r²SCAN+U gives Hg2AlCrF5 (space group Cmmm) a magnetic moment per atom of 0.00 Bohr magnetons per atom. r²SCAN predicts that Ca2NF (space group R-3m) has an E_form of -2.26 eV/atom. r²SCAN predicts that tetragonal TaP (space group #109) has a mean atomic volume of 15.7 Å³/atom. r²SCAN predicts that tetragonal Ac₂Ti₃O₉ (space group #123) has an E_form of -3.55 eV/atom. In the lab, CaAuP (P63/mmc) shows a volume of 20.47 Å³/atom (diffraction). GGA-PBEsol gives hexagonal CaAuP (space group #194) a mean atomic volume of 20.2 Å³/atom. GGA-PBE predicts that hexagonal Sc₃Cu₂Be₁₃ (space group #191) has a D_calc of 3.20 g/cc, a decomposition energy (negative if stable) of 11 meV per atom, an E_coh of 3.96 eV/atom and an electronic density of states at the Fermi level N(E_F) of 0.36 per eV per atom. r²SCAN+rVV10 predicts that orthorhombic SrLu₂Se₄ (space group #62) has a shear modulus G of 34 GPa and a Young's modulus of 85 GPa. GGA-PBE predicts that cubic Tm₄Ag₉In₃ (space group #221) has a mean atomic volume of 20.8 Å³/atom. GGA-PBE gives cubic Cs₂KAs (space group #198) a magnetic moment per atom of 0.00 Bohr magnetons per atom. r²SCAN+D4 predicts that triclinic PSO₂F₅ (space group #1) has a mean atomic volume of 14.5 Å³/atom. r²SCANh gives CaHf2O5 (space group Imm2) a mean atomic volume of 12.5 Å³/atom. r²SCAN gives tetragonal CsLaRu₂O₇ (space group #123) a largest atom-resolved magnetic moment of 1.19 μB, a magnetisation μ_0M of 0.00 T and an energy of the lowest non-ferromagnetic order relative to the ferromagnetic state of -56 meV per magnetic atom.